{"compound": "hexagonal CdPb", "space_group": "P-6m2", "system": "(11-20)-oriented surface, 8.5 Å thick film", "method": "PW91", "work function Φ [eV]": 3.42}
{"compound": "ordered InP0.5As0.5", "system": "(11-20)-cut slab, t_film ≈ 10 Å, surface ∥ parent {110}_cubic", "method": "r²SCAN+D3(BJ)", "work function Φ [eV]": 4.65}
{"compound": "WGeSi", "space_group": "I4mm", "system": "(110) surface, 4.6 Å film", "method": "revPBE", "work function Φ [eV]": 4.62}
{"compound": "ScInSe3", "space_group": "P3m1", "system": "sheet, 3 layers", "method": "r²SCAN+rVV10", "remark": "doubtful", "work function Φ [eV]": 3.50}
{"compound": "rock-salt ZrC", "system": "(001)-oriented surface, 9.4 Å thick film", "method": "DFT-PBEsol", "work function Φ [eV]": 4.04, "observed": "ZrC (Fm-3m): work function 3.8 eV"}
{"compound": "orthorhombic ZrAs2", "space_group": "Pnma", "system": "(001)-oriented surface, 4.5 Å thick film", "method": "DFT-PBE", "work function Φ [eV]": 4.74}
{"compound": "VOCl", "system": "neutral O vacancy in a sheet, 24-atom cell", "method": "DFT (r2SCAN)", "remark": "doubtful", "work function Φ [eV]": 5.64}
{"compound": "tetragonal LaAgSb2", "space_group": "P4/nmm", "system": "(100)-oriented surface, 6.6 Å thick film", "method": "DFT-PBEsol", "work function Φ [eV]": 4.13}
{"compound": "tr3-CaSi2", "system": "(10-11)-oriented surface, 12.9 Å thick film", "method": "DFT (LDA)", "work function Φ [eV]": 4.15}
{"compound": "L12 Pt3Zn", "system": "(111)-oriented surface, 8.9 Å thick film", "method": "r²SCAN+rVV10", "work function Φ [eV]": 5.31}
{"compound": "graphite (C)", "space_group": "P63/mmc", "system": "freestanding sheet, 3 monolayers", "method": "MS2", "remark": "doubtful", "work function Φ [eV]": 4.09, "observed": "C (graphene, P63/mmc): work function 4.6 eV (monolayer)"}
{"compound": "RuSe2", "space_group": "Pnnm", "system": "(100) surface, 7.4 Å film", "method": "DFT-PBEsol", "work function Φ [eV]": 4.91}
{"compound": "ThCr2Si2-type SrCo2P2", "system": "(101)-oriented surface, 3.5 Å thick film", "method": "DFT-PBEsol", "work function Φ [eV]": 4.61}
{"compound": "rhombohedral CuScAsCl", "space_group": "R3m", "system": "freestanding sheet, 1-layer slab", "method": "DFT (LDA)", "remark": "doubtful", "work function Φ [eV]": 3.88}
{"compound": "WP2", "space_group": "Cmc21", "system": "(010) surface, 16.7 Å film", "method": "DFT-PBE", "work function Φ [eV]": 4.97}
{"compound": "monoclinic ordered Hf0.5Zr0.5N", "space_group": "C2/m", "system": "(010)-oriented surface, 8.1 Å thick film", "method": "PW91", "work function Φ [eV]": 2.79}
{"compound": "orthorhombic MoSeTe", "space_group": "Pnma", "system": "freestanding sheet, 1-layer slab", "method": "DFT (LDA)", "work function Φ [eV]": 4.80}
{"compound": "fluorite-type PtSn2", "space_group": "Fm-3m", "system": "(111) surface, 11.2 Å film", "method": "WC", "work function Φ [eV]": 4.06}
{"compound": "CuAl", "system": "(110)-cut slab, t ≈ 10 Å, outermost Al atoms replaced with Au", "method": "DFT-PBEsol", "work function Φ [eV]": 4.67}
{"compound": "Hf4SeS3Te4", "system": "sheet", "method": "DFT-PBEsol", "remark": "doubtful", "work function Φ [eV]": 4.81}
{"compound": "orthorhombic ordered PtGe0.5Si0.5", "space_group": "Pmn21", "system": "(100)-oriented surface, 7.2 Å thick film", "method": "DFT-PBE", "work function Φ [eV]": 4.77}
{"compound": "ScNbSi2", "space_group": "Pmn21", "system": "(010) surface, 6.9 Å film", "method": "DFT-PBE", "remark": "doubtful", "work function Φ [eV]": 2.27}
{"compound": "tetragonal Ni2HgSi", "space_group": "P4/mmm", "system": "(110)-oriented surface, 12.1 Å thick film", "method": "DFT-PBE", "work function Φ [eV]": 4.70}
{"compound": "ordered Sn0.5Ge0.5S0.5Se1.5", "system": "aluminum-for-germanium substitution in a sheet, with 16.7% aluminum", "method": "DFT-PBEsol", "remark": "doubtful", "work function Φ [eV]": 5.81}
{"compound": "ordered Hf0.5Ti0.5Si", "system": "(100)-cut slab, ~7 Å thick, indexed on the ordered crystal's axes, outermost Ti replaced by Nb", "method": "DFT-PBEsol", "work function Φ [eV]": 4.01}
{"compound": "delta-WN", "system": "(11-20)-oriented surface, 8.6 Å thick film", "method": "DFT-PBE", "work function Φ [eV]": 4.47, "observed": "WN (phase not stated): work function 5 eV (capacitor top electrode material)"}
{"compound": "ZrSnSe4", "system": "freestanding sheet", "method": "SCAN", "remark": "doubtful", "work function Φ [eV]": 6.07}
{"compound": "C40 TaSi2", "space_group": "P6222", "system": "(0001) surface, 6.6 Å film", "method": "DFT-PBEsol", "work function Φ [eV]": 4.53, "observed": "TaSi2 (P6222): work function 4.71 eV (298 K)"}
{"compound": "monoclinic Ni3Sn4", "space_group": "C2/m", "system": "(001)-oriented surface, 15.3 Å thick film", "method": "DFT-PBE", "work function Φ [eV]": 4.28}
{"compound": "CuP2", "space_group": "P21/c", "system": "(001) surface, 10.3 Å film", "method": "DFT-PBEsol", "work function Φ [eV]": 5.25}
{"compound": "CoNiAl2", "space_group": "P4/mmm", "system": "(110) surface, 6.0 Å film", "method": "DFT-PBE", "work function Φ [eV]": 4.81}
{"compound": "trigonal ordered PtSSe0.5Te0.5", "space_group": "P3m1", "system": "freestanding sheet, 3 monolayers", "method": "PBE+D3(BJ)", "remark": "doubtful", "work function Φ [eV]": 5.75}